Simulation summary

We ran GGA-PBEsol on defect chalcopyrite zinc thiogallate (+2% biaxial strain in the (001) plane) and found that its me* is 0.21 mₑ.

We ran SevenNet-0 (machine-learned potential) on rhombohedral BiAg₆SbSe₆ (#146) (+4.5% shear strain between [11-20] and [1-100]) and found that its strain energy is 0.263 meV/atom and its shear component of the stress tensor is 0.030 GPa.

We ran PBE+rVV10L on cubic ordered CaZr₀.₅Hf₀.₅O₃ (#225) and found that its harmonic mean of the directional hole effective masses is 1.268 mₑ.

When tetragonal NiPtZr₂ (#123) is calculated with GGA-PBEsol, the heat of formation is -0.65 eV/atom.

We ran DFT-LDA on Zr2I3Br3 (Pm) (remark: doubtful: it includes the strain energy of another functional's geometry) and found that its heat of formation is -1.54 eV/atom.

When rhombohedral Al₇PAs₆ (#160) (-1.2% uniaxial strain along [0001]) is calculated with GGA-PBE, the calculated smallest direct gap is 1.822 eV.

We ran PBE0@PBE on B3 aluminum antimonide and found that its calculated Eg is 2.42 eV. Measurements on it find a band gap of 1.63 eV (300 K, bulk).

When rhombohedral SnBi₂NiO₆ (#146) is calculated with PBEsol+U, the V/N is 13.1 Å3/atom.

When rhombohedral ordered W₀.₅Mo₀.₅S₂ (#160) (-0.75% uniaxial strain along [1-100]) is calculated with PBE+D3(BJ), the unit cell dimension a is 3.138 angstrom, the unit-cell edge length c is 36.12 angstrom, the crystallographic density Dx is 6.567 g cm⁻³, the mean nearest-neighbour distance is 2.397 angstrom, the distance from tungsten to the closest atom in its first coordination shell is 2.401 angstrom and the maximum first-shell bond length around tungsten is 2.408 angstrom.

When Ni3Zn3GaSb (Amm2) is calculated with GGA-PBE, the mean density of states in a window of roughly ±0.2 eV centred on EF is 0.414 states/eV per atom.

When trigonal Zr₃CN₂ (#164) is calculated with SevenNet-0 (machine-learned potential) (remark: without LO-TO splitting), the highest Γ-point phonon frequency is 530 cm^-1.

When an isolated sheet of tin disulfide is calculated with HSE03, the ionization potential (IP) is 7.29 eV.

When rhombohedral Hf₅CP₄ (#166) is calculated with MACE-MPA-0 (machine-learned potential), the V/N is 16.5 Å3/atom.

We ran rSCAN on cementite-type tricobalt carbide and found that its mean density of states in a window of roughly ±0.4 eV centred on EF is 0.875 states/eV per atom, its spin polarisation in the vicinity of the Fermi level is -61.07 % and its maximum site-projected spin moment is 1.355 Bohr magnetons.

When Na3AgH4O4 (Cm) is calculated with PBE+D3(BJ) (remark: doubtful: it includes the strain energy of another functional's geometry), the heat of formation is -1.12 eV/atom.

We ran PET-OMat-S+D3(BJ) (machine-learned potential) on monoclinic zirconium tetrachloride (#13) (+0.75% biaxial strain in the (010) plane) and found that its V/N is 27.9 Å3/atom. In the lab, unstrained ZrCl4 (P2/c) shows a volume of 27.82 Å³/atom (diffraction).